Simulation summary

Compound; Symmetry; System; Functional; Remark; Result; measured
wurtzite AlSb; P63mc; biaxially strained by +0.8% in the (0001) plane; PBEsol; doubtful; "mean electronic dielectric constant ε∞ 11.84; zero-frequency electronic refractive index (directional average) 3.441"; "unstrained AlSb (F-43m): electronic permittivity = 10.24; unstrained AlSb (zincblende, F-43m): refractive index = 3.4 (300 K)"
zinc-blende ZnS; F-43m; -; PBE; -; mean electronic dielectric constant ε∞ 5.923; electronic permittivity = 5.2 (sphalerite)
Ag2AlBZrO6; R3m; -; PBE; doubtful; "mean electronic dielectric constant ε∞ 4.524; zero-frequency electronic refractive index (directional average) 2.127"; -
gallium yttrium nitride (GaYN2); P3m1; -; PBEsol; doubtful; "mean electronic dielectric constant ε∞ 7.362; zero-frequency electronic refractive index (directional average) 2.713"; -